Computed values

Ba₂HoGaSe₅ (P1̄, No. 2)
functional: HSE06 hybrid DFT
mean atomic volume: 29.7 Å³/atom

LiSn2Te3 (P4/mmm), (210) surface
functional: r2SCAN+rVV10
E_surf: 0.36 J/m^2

ZrSe₂ (P3̄m1, No. 164)
functional: HSE06 hybrid DFT
ΔEf: -1.56 eV/atom

Ti₈Ge₁₅WO₄₈ (P1, No. 1)
functional: HSE06 hybrid DFT
computed band gap including spin-orbit coupling: 1.64 eV
volumetric mass density: 4.29 g cm⁻³
decomposition energy (negative if stable): 48 meV atom⁻¹

Mg₂ZrV₂O₆ (Pnma, No. 62)
functional: r2SCAN+U
ΔEf: -2.85 eV/atom

Mg3Ta4O12F2 (P21/c)
functional: HSE06 hybrid DFT
computed direct band gap: 5.12 eV
computed band gap including spin-orbit coupling: 5.05 eV

SrFe₇Sc₁₅InS₃₂ (R3m, No. 160)
functional: HSE06 hybrid DFT
computed energy gap: 2.19 eV

TiCo2Ni (P4/mmm), (111) surface, slab: large
functional: RPBE
N adsorption energy (RPBE): -0.95 eV

KNiVO₄ (R3̄, No. 148), (0001) slab
functional: r2SCAN+U
E_surf: 0.19 J/m^2

Zn2SbN3 (Imm2)
functional: QSGW
lowest direct quasiparticle bandgap at the QSGW level: 1.73 eV
expt.: Zn2SbN3 (alloy, P63mc): band gap 1.55 eV (film, 4.25 K, near-band-edge photoluminescence)

MnAlTi₅TaO₁₆ (Cmm2, No. 35)
functional: r2SCAN+U
volumetric mass density: 5.11 g cm⁻³
decomposition energy (negative if stable): 19 meV atom⁻¹

LuOF (P4/nmm)
functional: r2SCAN meta-GGA
shear modulus G: 51 GPa
Young's modulus E: 137 GPa

CsNi3In5 (P6/mmm)
functional: r2SCAN+rVV10
shear modulus G: 23 GPa
Young's modulus E: 57 GPa

CsLa2RuTe2 (P-3m1), (10-10) surface
functional: r2SCAN meta-GGA
remark: perhaps lowered by a distortion
E_surf: 0.16 J/m^2

Sr3PtBi2 (Pnma), (101) surface
functional: r2SCAN+rVV10
vacuum work function: 2.67 eV

Ni₂Ga₂Sb (P3m1, No. 156), (0001) slab, no spin
functional: r2SCAN meta-GGA
E_surf: 0.30 J/m^2

CdI2-type HfS₂
functional: QSGW with the vertex
quasiparticle band gap from QSGW including vertex corrections: 2.25 eV
Eg^dir (QSGW + vertex): 3.12 eV
expt.: band gap 1.99 eV (1T, CdI2-type, 300 K, optical absorption)

ScZrFe₃Al (P6₃mc, No. 186)
functional: r2SCAN meta-GGA
mean atomic volume: 15.2 Å³/atom

Sr₂₃SiO₂₄ (Cm, No. 8)
functional: r2SCAN meta-GGA
mean atomic volume: 17.2 Å³/atom

Ti₂BC (Cmcm, No. 63)
functional: r2SCAN meta-GGA
mean atomic volume: 10.5 Å³/atom

YNi4Sn (F-43m), (211) surface, no spin
functional: r2SCAN meta-GGA
E_surf: 1.61 J/m^2

BaTi₁₀Ga₂₆O₅ (I4/mmm, No. 139)
functional: r2SCAN meta-GGA
volumetric mass density: 6.63 g cm⁻³
decomposition energy (negative if stable): 79 meV atom⁻¹
crystal binding energy relative to isolated atoms: 4.13 eV/atom
DOS at EF: 0.30 per eV per atom

Ag₂HgGeSe₂S₂ (P1, No. 1)
functional: r2SCAN meta-GGA
volumetric mass density: 6.00 g cm⁻³
decomposition energy (negative if stable): 6 meV atom⁻¹
crystal binding energy relative to isolated atoms: 2.90 eV/atom

CsGa₃Th₃Te₃ (P3̄1m, No. 162)
functional: r2SCAN meta-GGA
magnetic moment per atom: 0.00 μ_B/atom

Na₂₂Ge₈Se₇ (P3̄, No. 147)
functional: r2SCAN meta-GGA
magnetic moment per atom: 0.00 μ_B/atom

Mn₃Co₄Al (I4/mmm, No. 139), (110) slab
functional: r2SCAN meta-GGA
E_surf: 2.24 J/m^2

Ag2HfI2Cl4 (P2/c)
functional: G0W0 with spin-orbit coupling
computed energy gap: 3.03 eV

Hf5Si3 (P63/mcm)
functional: r2SCAN meta-GGA
average vacancy-set energy: 2.26 eV

Zn₄Be₃Si₃O₁₂ (P4̄3n, No. 218)
functional: HSE06 hybrid DFT
computed direct band gap: 4.64 eV

Mg₄CoV₃P₁₆O₄₈ (P1̄, No. 2)
functional: r2SCAN+U
ΔEf: -2.54 eV/atom

Tl₃Cu₆Mg₁₆Al₇Se₃₂ (P4̄2m, No. 111)
functional: r2SCAN meta-GGA
mean atomic volume: 25.3 Å³/atom

SiN (Pnnm, No. 58)
functional: r2SCAN meta-GGA
ion-clamped dielectric constant (r²SCAN): 4.83